formula & symmetry & case & theory & remark & result & measured \\
\hline
RbLi2F3 & Immm & (100) surface, 5.8 Å film & mBEEF & - & IP 7.30 eV & - \\
BaAu$_3$Ga$_2$ & No. 191 & neutral gallium-on-barium antisite defect (Ga$_\text{Ba}$), 36-atom supercell & HSE & - & near-Fermi-level density of states (DOS, window half-width ≈ 0.4 eV) 0.354 states/eV per atom & - \\
BaMg$_8$Al$_4$ & No. 139 & substitutional calcium impurity at the magnesium site (Ca$_\text{Mg}$) (10-fold site), site fraction 1/32 & GGA-PBEsol & - & near-Fermi-level density of states (DOS, window half-width ≈ 0.4 eV) 0.423 states/eV per atom & - \\
RuCuCo$_2$Al$_4$ & No. 139 & neutral copper-on-ruthenium antisite defect (Cu$_\text{Ru}$), 32-atom supercell & GGA-PBEsol & - & near-Fermi-level density of states (DOS, window half-width ≈ 0.4 eV) 0.414 states/eV per atom & - \\
In$_2$Ga$_3$AsSb$_4$ & No. 44 & (100) surface plane, 8.7 Å thick film & GGA-PBEsol & - & IP 4.53 eV & - \\
CaSn$_2$O$_3$ & No. 62 & 2D slab, 2-layer slab & DFT-LDA & - & EA 3.35 eV & - \\
Sc$_3$As$_2$S & No. 71 & (010) surface plane, 8.0 Å thick film & DFT-LDA & - & computed band gap 0.00 eV & - \\
C54 RuAl$_2$ & - & substitutional thallium impurity at the aluminum site (Tl$_\text{Al}$), dopant: Tl, 3.12% & rev-vdW-DF2 & - & computed HOMO-LUMO gap 0.070 eV & - \\
Zr$_2$Zn$_3$Ga$_3$ & No. 47 & neutral missing zinc atom (v$_\text{Zn}$) (site 1 of 3), 32-atom supercell, elemental reference states & r²SCAN & - & E$_f$ 1.62 eV & - \\
TaRu3 & - & (0001) film, about 9 Å thick, with Al for the outermost Ru & DFT-LDA & - & near-Fermi-level density of states (DOS, window half-width ≈ 0.2 eV) 0.823 states/eV per atom & - \\
Pt5NiAl9 & P3m1 & - & r²SCAN & - & a 4.177 angstrom; c-axis length 15.46 angstrom & - \\
zinc hexafluorotitanate & No. 225 & neutral titanium interstitial (Ti$_\text{i}$), 32-atom supercell & r²SCAN & - & largest displacement magnitude among host-lattice atoms 0.229 angstrom & - \\
Zr$_3$GeSi & No. 12 & substitutional antimony impurity at the silicon site (Sb$_\text{Si}$), site fraction 1/6 & PET-MAD-S 1.6 (machine-learned potential) & - & substitution energy 0.62 eV & - \\
MgAuZn$_2$ & No. 139 & (100) surface plane, 10.1 Å thick film & r2SCAN+SOC & - & surface formation energy 1.10 J m-2 & - \\
YbPb & No. 123 & - & GGA-PBEsol & doubtful & near-Fermi-level density of states (DOS, window half-width ≈ 0.2 eV) 1.170 states/eV per atom; Fermi velocity averaged over the Fermi surface 3.538 10⁵ m/s & - \\
V2W & P63/mmc & (10-10) surface, 8.5 Å film & HSE & - & computed band gap 0.00 eV & - \\
Zn$_2$AlGa$_3$Se$_4$S$_4$ & No. 16 & - & MS1 & - & E$_f$ -0.76 eV/atom & - \\
VHf2SeS5 & Cm & - & rVV10 & - & magnetic moment per atom 0.11 μB/atom & - \\
MnFe$_3$Si$_4$ & No. 146 & substitutional chromium impurity at the iron site (Cr$_\text{Fe}$), site fraction 1/12 & GGA-PBEsol & - & near-Fermi-level density of states (DOS, window half-width ≈ 0.4 eV) 0.846 states/eV per atom; spin polarization near E$_F$ -4.14 %; total spin magnetic moment of the cell 4.013 Bohr magnetons; maximum spin magnetic moment on a single atom 1.012 Bohr magnetons & - \\
beta-MgAgSb & P4/nmm & - & MACE-MPA-0 (machine-learned potential) & - & average volume per atom 22.4 Å3/atom & MgAgSb (I-4c2): volume 22.27 Å³/atom (diffraction) \\
MnFeAl2 & I-4m2 & (100) surface, 5.4 Å film & HISS & - & computed band gap 0.00 eV & - \\
Ca$_3$Pd$_2$Ag$_7$ & No. 166 & substitutional cobalt impurity at the palladium site (Co$_\text{Pd}$), dopant: Co, 25% & GGA-PBEsol & - & near-Fermi-level density of states (DOS, window half-width ≈ 0.4 eV) 0.546 states/eV per atom; spin polarization near E$_F$ -23.76 %; total spin magnetic moment of the cell 1.421 Bohr magnetons; maximum spin magnetic moment on a single atom 1.575 Bohr magnetons & - \\
breyite (CaSiO3) & P-1 & In substituting for Ca (site 3 of 3), 1 in 6 & SOGGA & - & substitution energy 5.17 eV & - \\
rubidium tetracyanoborate & No. 88 & neutral carbon-on-boron antisite defect (C$_\text{B}$), 40-atom supercell & r2SCAN+D3(BJ)-ATM & - & total spin magnetic moment of the cell 1 Bohr magnetons; maximum spin magnetic moment on a single atom 0.046 Bohr magnetons & - \\